Computed values

MnVP2 (space group P-3m1); PBEsol; V/N: 12 Å3/atom
V2SiN2S2 (space group P-6m2); r2SCAN+rVV10; V/N: 11 Å3/atom
Rh2Sb (space group Fm-3m); optB86b-vdW; V/N: 18 Å3/atom [observed: Rh2Sb (Pnma): volume 15.89 Å³/atom (diffraction)]
FeSi-type PtAl; PBE; V/N: 15 Å3/atom
fluorite-type SnO2 (space group Fm-3m); rigid-ion Morse (force field); V/N: 11 Å3/atom [observed: SnO2 (P42/mnm): volume 11.91 Å³/atom (diffraction)]
CaZn2NSb (space group Pmmm), 1.5 GPa; PBEsol; V/N: 17 Å3/atom
Na2LiAsO4 (space group P-6m2); SevenNet-l3i5 (machine-learned potential); V/N: 12 Å3/atom
ZrBrCl (space group P4/nmm); SevenNet-l3i5 (machine-learned potential); V/N: 25 Å3/atom
W2TiMoSe8 (space group Pmm2), 1 GPa; PBE+D3(BJ); V/N: 20 Å3/atom
A15 Nb3Ir; PET-MAD-S 1.6 (machine-learned potential); V/N: 17 Å3/atom [observed: volume 16.92 Å³/atom (diffraction)]
RhTe (space group F-43m); PET-OMAD-S (machine-learned potential); V/N: 25 Å3/atom [observed: RhTe (P63/mmc): volume 19.51 Å³/atom (diffraction)]
LaPbAlNbO6 (space group I-4m2); MACE-MPA-0 (machine-learned potential); V/N: 12 Å3/atom
Heusler TiFe2Sn (space group Fm-3m); rSCAN; V/N: 13 Å3/atom [observed: volume 13.96 Å³/atom (diffraction)]
GaAlP2 (space group P3m1), +1.6% [0001] uniaxial strain; GFN1-xTB (tight binding); V/N: 22 Å3/atom
Hf3GeSi2N8 (space group Pm); PET-MAD-S 1.6 (machine-learned potential); V/N: 14 Å3/atom
ZrWS8 (space group P422); PBE; V/N: 19 Å3/atom
Mg5Zn2O7 (space group C2/m), (100)-plane biaxial strain: -1.5%; rigid-ion Morse (force field); V/N: 9 Å3/atom
MnTe (space group P6_3/mmc), (11-20)-plane biaxial strain: +1%; MACE-MPA-0 (machine-learned potential); V/N: 24 Å3/atom [observed: unstrained MnTe (P63/mmc): volume 25.25 Å³/atom (diffraction)]
MgZnO2 (space group Cm); PBE; V/N: 12 Å3/atom
Mn2Sb2Te5 (space group P-3m1), spin-polarized, FM; rev-vdW-DF2; V/N: 29 Å3/atom
TiRuAs (space group P-62m), 2 GPa; PW91; V/N: 15 Å3/atom
LaSc (space group P4/mmm), (001)-plane biaxial strain: -2%; PET-OMat-S (machine-learned potential); V/N: 30 Å3/atom
Sc3Al2N5 (space group R-3m); PBE; V/N: 10 Å3/atom
MnFeCo2 (space group P2/m), +1% [100] uniaxial strain; MEAM (force field); V/N: 11 Å3/atom